First-principles data

* IrCo2GeSi2 (#38): DFT-LDA (remark: doubtful: it includes the strain energy of another functional's geometry) formation energy -0.3 eV per atom
* Ti2Fe2Rh2InAl (#115): HSE formation energy -0.5 eV per atom
* C7H5P (#7): r2SCAN+D3(BJ) calculated smallest direct gap 3.392 eV
* AlPSSe3 (#1): HSE lattice constant a 5.836 Å, lattice constant b 5.939 Å, lattice constant c 6.090 Å, density 3.463 g/cm³, mean distance to the nearest neighbour 2.172 Å
* PdAg2Se (#63), -1.5% isotropic strain within the (001) plane: HSE density of states within about 0.2 eV of the Fermi level 0.093 states/eV per atom
* rhombohedral lanthanum aluminum oxide (#167), +2% (10-10) biaxial strain, out-of-plane dimension fixed: CAM-B3LYP calculated band gap 8.7 eV; vs measured: unstrained LaAlO3 (R-3c): band gap = 5.6 eV (single crystal, optical measurement)
* germanium monoselenide (GeSe) (#194), under 2 GPa: r²SCAN density of states within about 0.2 eV of the Fermi level 0.139 states/eV per atom, mean Fermi velocity 6.335 10⁵ m/s
* TiIr2Ga (#139), [001] axis strained uniaxially by -2%: PET-OMat-S (machine-learned potential) volume 15 Å³ per atom
* V3FeAl2C2 (P3m1), +2% biaxial strain in the (0001) plane, other dimensions held: SOGGA density of states within about 0.2 eV of the Fermi level 0.505 states/eV per atom, spin polarisation near the Fermi level -25.76 %, largest spin moment on one atom 1.619 μB
* HoSb2O4Cl (#123): r²SCAN electron effective mass 0.28 electron masses
* Y2MnCu4As3 (P-4m2): r²SCAN (remark: doubtful: it includes the strain energy of another functional's geometry) formation energy -0.6 eV per atom
* C28H12F4N4O2S2 (#2), under 4 GPa: r2SCAN+D3(BJ)-ATM volume 9 Å³ per atom; vs measured: C28H12F4N4O2S2 (P-1) at ambient pressure: volume = 11.58 Å³/atom (298 K, diffraction)
* AsSO (I4/mmm): HLE17 calculated smallest direct gap 0.814 eV
* RbErS2 (#194): HISS calculated band gap 3.7 eV
* W4S2Te3Se3 (#6): HSE calculated smallest direct gap 1.543 eV
* NdNi4Cu (#65), fixed NdNi4Si cell: GGA-PBEsol mean distance to the nearest neighbour 2.443 Å, mean distance from the Cu site to its 8 nearest neighbours 2.403 Å
* ScGaGe (#63), fixed ScSiGe cell: HSE bulk modulus 101 GPa
* ZnIn2O4 (Cmcm): r²SCAN median energy of the optical transitions 7.842 eV
* Co4RhNiAl6 (#44): r²SCAN density of states within about 0.4 eV of the Fermi level 0.347 states/eV per atom, spin polarisation near the Fermi level 38.40 %, largest spin moment on one atom 0.700 μB
* Mg3In2Ga3 (#71): GGA-PBEsol calculated band gap 0.0 eV
* Pd2TeSeS2 (#1), +1% (001) biaxial strain, out-of-plane dimension fixed: HSE calculated band gap 1.1 eV
* MoReS4 (#11): r2SCAN+D3(BJ) density 6.262 g/cm³, mean distance to the nearest neighbour 2.382 Å, lattice constant a 5.682 Å, lattice constant b 3.167 Å, lattice constant c 12.17 Å, β of the conventional cell 96.53 °
* CuAgAs2N4 (#82): AM05 density of states within about 0.2 eV of the Fermi level 0.273 states/eV per atom
* cotunnite hafnium dioxide (#62), -3% isotropic strain within the (001) plane: GGA-PBEsol (remark: doubtful) hole mass (harmonic mean over directions) 1.151 m_e